| Formula | Space group | Case | Theory | Remark | Result | experimental value |
|---|---|---|---|---|---|---|
| (112) Ti₄NiGa₁₀Ge surface | I4/mmm | NM calculation | r2SCAN | - | surface energy per unit area 1.05 J/m2 | - |
| Mo₂Pd | P2₁/m | - | r2SCAN | - | bulk elastic modulus 244 GPa | - |
| SrCaSb | I4/mmm | - | HSE06 | - | calculated smallest direct gap 0.74 eV; calculated band gap with SOC 0.59 eV | - |
| silicon disulfide | P-3c1 | - | r2SCAN+D4 | - | sliding barrier ΔE_slide 0.12 meV/Å^2; interlayer sliding barrier (at the harder gap if there are two) 0.12 meV/Å^2 | - |
| TiFeCo₂ | P4/mmm | - | r2SCAN | - | max. atomic moment 3.14 Bohr magnetons; magnetisation μ0M 1.34 T; absolute DOS spin polarization at EF 36 %; energy advantage of parallel spin alignment over the best alternative arrangement 11 meV per magnetic atom | - |
| CaFe₂Pt | Cmcm | - | r2SCAN | - | max. atomic moment 3.05 Bohr magnetons; magnetisation μ0M 0.00 T; absolute DOS spin polarization at EF 0.00 %; energy advantage of parallel spin alignment over the best alternative arrangement -5 meV per magnetic atom | - |
| Ti₃SnO | Cmcm | - | r2SCAN | - | V/N 14.8 Å3/atom | - |
| (103) ThCr2Si2-type BaZn₂As₂ surface | - | - | r2SCAN | - | ionization energy 3.85 eV | - |
| Pd4Bi | R-3m | - | r2SCAN | - | rigidity modulus 45 GPa; Young's modulus of elasticity 122 GPa | - |
| BaMg₂N₂ | P-3m1 | - | r2SCAN | - | bulk elastic modulus 92 GPa | - |
| (110) Co₃Al₄ surface | Ia-3d | slab: large | learned potential, on a structure that it relaxed and DFT didn't | - | MLIP adsorption energy of C (MLIP-relaxed structure, no DFT relaxation) 1.97 eV; MLIP adsorption energy of O (MLIP-relaxed structure, no DFT relaxation) -1.53 eV; ΔΔE_ads(C − O) with both relaxation and energies from a machine-learning interatomic potential and no DFT relaxation 3.50 eV | - |
| CoPt₂ | C2/m | - | r2SCAN | the magnetic order is undecided | total magnetic moment per atom 0.90 μB per atom | - |
| Mn₄ScN₅ | I4/m | neutral N-site vacancy (V_N), in the nitrogen-rich limit | r2SCAN | - | energy of formation 1.12 eV | - |
| calcium metatantalate | Amm2 | - | r2SCAN | - | total magnetic moment per atom 0.00 μB per atom | - |
| calcium telluride | P6₃/mmc | - | HSE06+D3 | - | V/N 37.7 Å3/atom | CaTe (Fm-3m): volume 31.93 Å³/atom (diffraction) |
| Lu₅CdSc₅SiO₁₈ | P1 | - | r2SCAN0 | - | E_form -3.62 eV per atom | - |
| In₁₂Ga₄BiP₁₅ | I-43m | - | G0W0 with spin-orbit coupling | - | calculated energy band gap 1.21 eV | - |
| cadmium telluride | Pnnm | - | HSE06 | - | calculated energy band gap 1.61 eV | CdTe (F-43m): band gap 1.45 eV (bulk) |
| ordered V₂W₀.₅Mo₁.₅O₁₁ | P1 | - | HSE06 | - | calculated energy band gap 2.78 eV | - |
| In₂GeTeSe | P3m1 | - | HSE06 | - | calculated smallest direct gap 0.47 eV; calculated band gap with SOC 0.36 eV | - |
| CsTiNb₂W₈Si₂₂N₄₄ | Pm | - | r2SCAN | - | rigidity modulus 44 GPa; Young's modulus of elasticity 109 GPa | - |
| Pr2PdSn6 | Cmmm | (150) surface | r2SCAN | - | surface energy per unit area 0.87 J/m2 | - |
| (013) Th₂Tc₃CoSi₄ surface | Ibam | NM calculation | r2SCAN | - | surface energy per unit area 1.78 J/m2 | - |
| (12-32) thallium arsenic selenide surface | R3m | - | r2SCAN+rVV10 | perhaps lowered by a distortion | surface energy per unit area 0.28 J/m2 | - |
| erbium oxyfluoride | P2₁/c | - | r2SCAN | - | E_form -4.29 eV per atom | - |
| Ni₄TlPb₄Bi₈ | Pm | - | r2SCAN | - | V/N 28.7 Å3/atom | - |
| Zn₂Sc₃In₅Sn₂O₁₈ | P3 | - | r2SCAN | without LO-TO splitting | highest optical phonon frequency at Γ 683 cm^-1 | - |
| Nb₂MoCN₂ | Pmm2 | - | r2SCAN | - | E_form -0.92 eV per atom | - |
| rooseveltite (bismuth(III) arsenate) | - | - | r2SCAN | - | rigidity modulus 42 GPa; Young's modulus of elasticity 108 GPa | - |
| (011) Mg₂Co₂NiSi surface | Cmcm | - | RPBE | on (011), next to Co, Mg, Ni and Si | dissociative adsorption barrier of gas-phase N₂ (RPBE) 0.92 eV; DFT-RPBE N₂ dissociation barrier relative to the adsorbed molecule 1.43 eV; ETS for N₂ dissociation in RPBE 0.92 eV; dissociative chemisorption energy of N₂ with fragments on neighbouring sites at the RPBE level -0.96 eV | - |
| Au4Ga3Sn3 | P3m1 | - | r2SCAN | - | volumetric mass density 10.45 g/cc; E_hull (compound itself excluded from the hull) 15 meV atom⁻¹; crystal binding energy relative to isolated atoms 3.33 eV per atom; density of states at the Fermi level 0.33 per eV per atom | - |
| CsZnI₃ | Cmc2₁ | - | r2SCAN+rVV10 | - | calculated energy band gap 3.51 eV | - |